Simulation summary

crystal & space group & case & measured & functional & result \\
\hline
NiTh$_4$N$_3$ & Cmcm & (010) surface, no spin & - & r2SCAN & E$_{surf}$ 1.04 J/m2 \\
FeAsO$_4$ & I4$_1$md & - & - & r2SCAN+U & bulk modulus K 207 GPa \\
MgB2C6 & F222 & - & - & r2SCAN & calculated density 2.22 g/cm3; energy above the lowest-energy combination of other phases 70 meV per atom; atomization energy per atom 6.70 eV/atom; density of states at the Fermi level 0.02 per eV per atom \\
In$_2$VTe$_4$ & P$\bar{3}$m1 & start: r²SCAN & - & G0W0@r2SCAN & fundamental gap from single-shot GW on top of r²SCAN 0.57 eV; smallest direct QP gap between same-spin bands from single-shot GW on r2SCAN 0.68 eV; splitting between majority- and minority-spin conduction band minima in r²SCAN-based G0W0 0.00 eV; VBM spin splitting from G0W0 with an r2SCAN starting point 0.00 eV \\
ZnSnWSe$_5$ & P3 & - & - & r2SCAN+rVV10 & formation enthalpy -0.54 eV/atom \\
VN & R-3m & - & VN (Fm-3m): volume 8.79 Å³/atom (diffraction) & r2SCAN & mean atomic volume 8.5 Å^3/atom \\
W2Te3 & P21/m & - & - & r2SCAN+rVV10 & total magnetic moment per atom 0.00 μB/atom \\
M-fergusonite LuNbO$_4$ & - & - & - & r2SCAN & shear elastic modulus 65 GPa; Young's modulus 172 GPa \\
Mo$_2$(BO$_3$)F$_3$ & R32 & - & - & r2SCAN & bulk modulus K 139 GPa \\
Ru2IrO7 & C2/c & - & - & r2SCAN+rVV10 & formation enthalpy -1.05 eV/atom \\
Sc$_2$Rh$_5$AlB$_2$ & P4/mbm & - & - & r2SCAN & formation enthalpy -1.01 eV/atom \\
Ga$_5$C$_4$ & P$\bar{1}$ & - & - & r2SCAN & formation enthalpy 0.08 eV/atom \\